We ran LAK on LuScTaNbO8 [P2] (+4.5% biaxial strain in the (010) plane, other dimensions held) and found that its calculated smallest valence-to-conduction band gap at the same k-point is 3.865 eV.
We ran DFT (PBE) on Al1 Ga2 N3 [Cm, no. 8] and found that its calculated smallest valence-to-conduction band gap at the same k-point is 2.597 eV. As measured, Al1 Ga2 N3 (alloy, P63mc) has a band gap of 4.09 eV (film, photoluminescence peak).
We ran AM05 on In1 P1 S4 [I-4, no. 82] and found that its calculated smallest valence-to-conduction band gap at the same k-point is 2.406 eV. As measured, In1 P1 S4 (I-4) has a band gap of 3.44 eV.
When Cd3 Pb1 Se1 Te4 Zn1 [C222, no. 21] (in the Cd₃ZnHgSeTe₄ lattice) is calculated with HSE06@PBE, the calculated smallest valence-to-conduction band gap at the same k-point is 1.351 eV.
When zinc-blende gallium arsenide [F-43m, no. 216] ((001)-plane biaxial strain: -1.6%) is calculated with GW (G0W0@PBE), the calculated smallest valence-to-conduction band gap at the same k-point is 0.699 eV. In the lab, unstrained GaAs (sphalerite, F-43m) shows a band gap of 1.42 eV (298 K).
When Hg3 Mg1 S3 Se1 [Pm, no. 6] (+2% biaxial strain parallel to (001), zero out-of-plane strain) is calculated with optB88-vdW (remark: doubtful: the gap is so narrow that the bands may be crossed or inverted), the calculated smallest valence-to-conduction band gap at the same k-point is 0.126 eV.
When zirconium titanate [I-4m2, no. 119] ((001)-plane biaxial strain: +1.6%) is calculated with DFT (r2SCAN), the calculated smallest valence-to-conduction band gap at the same k-point is 2.793 eV. Experimentally, unstrained ZrTiO4 (alloy, Pbcn) has a band gap of 3.65 eV (diffuse reflectance at room temperature).
When In8SeSTe6 [Cmm2] is calculated with PBE0, the calculated smallest valence-to-conduction band gap at the same k-point is 1.123 eV.
When cesium bismuthide [Fm-3m, no. 225] is calculated with hybrid DFT (HSE06), the calculated smallest valence-to-conduction band gap at the same k-point is 1.160 eV.
We ran DFT (PBE) on HfSnO4 [Cmmm] (+2.4% uniaxial strain along [100]) and found that its calculated smallest valence-to-conduction band gap at the same k-point is 2.289 eV.
When N2 O1 Ti2 [Cmc2₁, no. 36] is calculated with DFT (PBE), the calculated smallest valence-to-conduction band gap at the same k-point is 2.229 eV.
We ran HSE06@PBE on Hf1 Li2 Mo1 O6 [R3, no. 146] (uniaxial strain ε = -1% along [0001]) and found that its calculated smallest valence-to-conduction band gap at the same k-point is 4.456 eV.
When F2 N2 Sc1 Ta1 [P-4m2, no. 115] is calculated with GW (G0W0@PBE), the calculated smallest valence-to-conduction band gap at the same k-point is 4.061 eV.
When As1 Ga5 In1 P5 [P3m1, no. 156] (uniaxial strain ε = -1% along [0001]) is calculated with HSE06@PBE, the calculated smallest valence-to-conduction band gap at the same k-point is 1.564 eV.
When a 2D slab of Pt1 S4 Zr1 is calculated with SCAN, the calculated smallest valence-to-conduction band gap at the same k-point is 1.398 eV.
We ran mBJ on O4 Si1 Sn1 [I4₁md, no. 109] (uniaxial strain ε = -0.5% along [001]) and found that its calculated smallest valence-to-conduction band gap at the same k-point is 3.890 eV.
When a 2D slab of antimony trisulfide (uniaxially strained in-plane by -2%, normal to a shortest lattice vector) is calculated with PW91, the calculated smallest valence-to-conduction band gap at the same k-point is 1.279 eV.
When Ge1 Mg4 O8 Si1 [P3m1, no. 156] is calculated with HSEsol, the calculated smallest valence-to-conduction band gap at the same k-point is 5.820 eV.
When InScAsCl [R3m] (at 4 GPa) is calculated with r²SCAN+rVV10, the calculated smallest valence-to-conduction band gap at the same k-point is 1.461 eV.
When S1 Se1 W1 [Cm, no. 8] is calculated with GW (G0W0@PBE), the calculated smallest valence-to-conduction band gap at the same k-point is 1.814 eV. As measured, S1 Se1 W1 (alloy, P63/mmc) has an optical gap of 1.77 eV (1 layer, micro-photoluminescence peak).
When rock-salt lead telluride [Fm-3m, no. 225] is calculated with B3LYP, the calculated smallest valence-to-conduction band gap at the same k-point is 1.627 eV. Experimentally, PbTe (Fm-3m) has a smallest direct gap of 0.32 eV (rocksalt, 300 K, direct).
We ran hybrid DFT (HSE06) on cesium tin(IV) iodide [Fm-3m, no. 225] (uniaxially strained by +2% along [001], zero transverse strain) and found that its calculated smallest valence-to-conduction band gap at the same k-point is 1.004 eV.
When wurtzite beryllium oxide [P6₃mc, no. 186] (+1.12% shear deformation between [0001] and [11-20]) is calculated with hybrid DFT (HSE06), the calculated smallest valence-to-conduction band gap at the same k-point is 9.499 eV. Experimentally, unstrained BeO (P63mc) has a band gap of 10.6 eV.
When Hf1 S1 Se1 [P2₁/m, no. 11] is calculated with r²SCAN+rVV10, the calculated smallest valence-to-conduction band gap at the same k-point is 1.216 eV.